ZrTi3O8 [P1] / PBE / formation energy -3.1 eV atom⁻¹
ordered Ti$_{0.5}$Zr$_{0.5}$O$_2$ [P$\bar{4}$m2, No. 115] / r2SCAN / formation energy -3.4 eV atom⁻¹; vs measured: ZrTiO4 (orthorhombic alpha-PbO2 type, disordered, Pbcn): formation enthalpy = -2015 kJ/mol (powder, 298 K, oxide-melt solution calorimetry with tabulated oxide enthalpies)
tungsten tantalum chromium nitride (WTa$_5$Cr$_2$N$_8$) [C2/m, No. 12], spins ferromagnetic / PBEsol / formation energy -0.9 eV atom⁻¹
ordered MgS$_{0.8}$Te$_{0.2}$ [R3m, No. 160] / PET-MAD-S 1.6 (machine-learned potential) / formation energy -1.5 eV atom⁻¹
InB5As2Sb4 [P3m1] / LDA (remark: doubtful: it includes the strain energy of another functional's geometry) / formation energy 0.3 eV atom⁻¹
Mg$_4$PTe$_2$Br [Pmm2, No. 25] / PBEsol / formation energy -0.8 eV atom⁻¹
Cu$_4$As$_2$Se [P$\bar{6}$m2, No. 187] / rVV10 (remark: doubtful: it includes the strain energy of another functional's geometry) / formation energy 0.3 eV atom⁻¹
silver vanadium oxide (Ag$_6$V$_2$O$_7$) [P2/c, No. 13] / PBE+U / formation energy -1.2 eV atom⁻¹
lanthanum lutetium aluminum oxide (LaLuAl$_2$O$_6$) [I$\bar{4}$2m, No. 121] / r2SCAN (remark: doubtful: it includes the strain energy of another functional's geometry) / formation energy -3.6 eV atom⁻¹
Ti2N2ClBr [Pmm2] / PBE (remark: doubtful: it includes the strain energy of another functional's geometry) / formation energy -1.5 eV atom⁻¹
InVP2I2 [Pm] / LDA (remark: doubtful: it includes the strain energy of another functional's geometry) / formation energy -0.2 eV atom⁻¹
molybdenum rhenium telluride (MoReTe$_4$) [P$\bar{6}$m2, No. 187] / MACE-MPA-0 (machine-learned potential) (remark: doubtful: it includes the strain energy of another functional's geometry) / formation energy 0.0 eV atom⁻¹